Task: estimate the BLYP result for BiEuO9W2 [Pnma].
Answer: formation energy -2.3 eV/atom

Q: What does HSE06, corrected for spin-orbit coupling give for Gd4GaSbS9 [Aea2]?
A: The calculated band gap is 3.1 eV.
Measurements on it find a band gap of 2.41 eV (orthorhombic).

Task: estimate the optB86b-vdW result for CaF2 [Fm-3m].
Answer: elastic constant C33 164 GPa, elastic constant C44 32.2 GPa and elastic constant C66 32.2 GPa
As measured, it has a C44 of 34.7 GPa (cubic, single crystal, 298 K) and a C66 of 33.8 GPa (fluorite, single crystal).

Task: estimate the GGA-PBE result for CuSiO3·H2O [R-3].
Answer: spin moment of Cu 0.59 μB

Q: What does HSEsol give for α-AgGaO2 [R-3m]?
A: The isotropic shear modulus is 51.1 GPa, the isotropic Young's modulus is 139 GPa, the isotropic Poisson's ratio is 0.364, the elastic constant C11 is 272 GPa, the elastic constant C12 is 98.5 GPa and the elastic constant C13 is 88.0 GPa.

Task: estimate the r2SCAN0 result for Cu4O3 [I4_1/amd] (r2SCAN-optimized structure).
Answer: calculated band gap 3.7 eV
In experiments on Cu4O3 (I41/amd), the optical gap is 1.37 eV (the onset of strong absorption, above a weaker tail, at room temperature, by optical absorption, on a film).

Task: estimate the PBE0 result for CsCu2I3 [Cmcm] (structure relaxed with r2SCAN+rVV10).
Answer: calculated band gap 3.9 eV

Q: What does HSE06+D3 give for 211 MAX phase AlCV2?
A: The isotropic shear modulus is 150 GPa, the isotropic Young's modulus is 366 GPa, the isotropic Poisson's ratio is 0.219, the elastic constant C11 is 391 GPa, the elastic constant C12 is 116 GPa and the elastic constant C13 is 139 GPa.
Experimentally, AlCV2 (P63/mmc) has a shear modulus of 116 GPa, a Young's modulus of 283 GPa (211 MAX phase) and a Poisson's ratio of 0.2 (211 MAX phase).

Q: What does B3LYP give for GeLi2O3 [Cmc2_1]?
A: The isotropic shear modulus is 46.4 GPa, the isotropic Young's modulus is 114 GPa, the isotropic Poisson's ratio is 0.229, the elastic constant C11 is 132 GPa, the elastic constant C12 is 38.3 GPa and the elastic constant C13 is 40.1 GPa.

Task: estimate the optB88-vdW result for layered LiVO2 [R-3m].
Answer: volume 9 Å³/atom

Task: estimate the LAK result for Ba4Ga4Se12Sn [P-42_1c].
Answer: lattice constant a 13.968 Å and lattice constant c 6.627 Å
As measured, it has a = 13.607, c = 6.51 Å (153 K, diffraction).

Q: What does r2SCAN0 give for HfMo2 [Fd-3m]?
A: The magnetic moment is 0.0 μB/atom.

Q: What does GGA-PBEsol give for cotunnite (Cl2Pb)?
A: The lattice constant a is 7.545 Å, the lattice constant b is 4.487 Å and the lattice constant c is 9.074 Å.
Experimentally, it has a = 7.605 Å (compiled crystal data, on the paper's own axes).

Task: estimate the rev-vdW-DF2 result for RbFeMo2O8 [P-3m1] (remark: without LO-TO splitting).
Answer: highest zone-center phonon 932 cm-1

Task: estimate the r2SCAN+rVV10 result for Pb [Fm-3m].
Answer: lattice constant a 4.958 Å
Experimentally, Pb (Fm-3m) has a = 4.95 Å (cF4, 298 K).

Q: What does AFQMC give for 1T-S2Zr [P-3m1] (structure relaxed with r2SCAN+rVV10)?
A: The cohesive energy is 5.85 eV per atom.
When it is measured, the cohesive energy is 5.98 eV per atom (heats of formation).

Task: estimate the PBE+U result for wolframite-type MgWO4 [P2/c] (remark: without LO-TO splitting).
Answer: highest zone-center phonon 882 cm-1
Experiment gives MgWO4 (P2/c) a highest zone-centre phonon of 916.8 cm⁻¹ (wolframite, highest Raman-active mode (Ag); infrared modes not listed, Raman spectroscopy).

Task: estimate the PBE+D3 result for Fe2Ge3 [P-4c2].
Answer: formation energy -0.2 eV/atom

Task: estimate the MS2 result for MgAgAs-type ErPdSb.
Answer: volume 23 Å³/atom

Task: estimate the optB86b-vdW result for rock-salt EuSe (remark: the same as its TO mode, since it is a metal in this method).
Answer: LO phonon at Γ 146 cm⁻¹
In experiments on EuSe (Fm-3m), the zone-centre LO phonon is 182 cm⁻¹ (face centered cubic).

Task: estimate the GGA-PBEsol result for 1T-NiTe2 [P-3m1].
Answer: magnetic moment 0.0 μB/atom

Q: What does r2SCAN0 give for rhombohedral AgO3Ta [R3c] (r2SCAN-optimized structure)?
A: The calculated least direct gap is 4.59 eV.

Task: estimate the revPBE+D3 result for Ti3SiC2 [P63/mmc].
Answer: lattice constant a 3.017 Å and lattice constant c 17.431 Å
Measurements on it find a = 3.07, c = 17.67 Å.

Q: What does revPBE+D3 give for Zr2InC MAX phase [P63/mmc]?
A: The isotropic shear modulus is 92.8 GPa, the isotropic Young's modulus is 225 GPa, the isotropic Poisson's ratio is 0.214, the elastic constant C11 is 269 GPa, the elastic constant C12 is 66.7 GPa and the elastic constant C13 is 66.5 GPa.

Task: estimate the r²SCAN result for C15 LaPt2 [Fd-3m].
Answer: volume 20 Å³/atom
In the lab, LaPt2 (Fd-3m) shows a volume of 19.63 Å³/atom (diffraction).

Q: What does rev-vdW-DF2 give for rhombohedral LaAlO3 [R-3c]?
A: The lattice constant a is 5.381 Å and the lattice constant c is 13.123 Å.
In the lab, LaAlO3 (R-3c) shows a = 3.78 Å (perovskite).

Task: estimate the r2SCAN+rVV10's gap plus its shift to 300 K, by r2SCAN's harmonic phonons, and in part a learned potential's expansion of a structure that it relaxed and DFT didn't result for B1 PbTe (structure relaxed with r2SCAN+rVV10).
Answer: calculated band gap 1.0 eV
Experiment gives it a band gap of 0.31 eV (rock salt, 300 K).

Q: What does MS2 give for cubic Hf3N4?
A: The volume is 11 Å³/atom.
Experiment gives it a volume of 10.75 Å³/atom (diffraction).

Task: estimate the revPBE result for B6ClK3O10 [R3m].
Answer: calculated band gap 5.5 eV

Task: estimate the revPBE result for C14 TiCr2 [P63/mmc].
Answer: magnetic moment 0.0 μB/atom

Task: estimate the optB86b-vdW result for CsCl-type CsBr [Pm-3m].
Answer: lattice constant a 4.263 Å
In the lab, it shows a = 4.296 Å (CsCl type).

Task: estimate the PBE0 result for Cu3Au-type Au3Pd.
Answer: volume 17 Å³/atom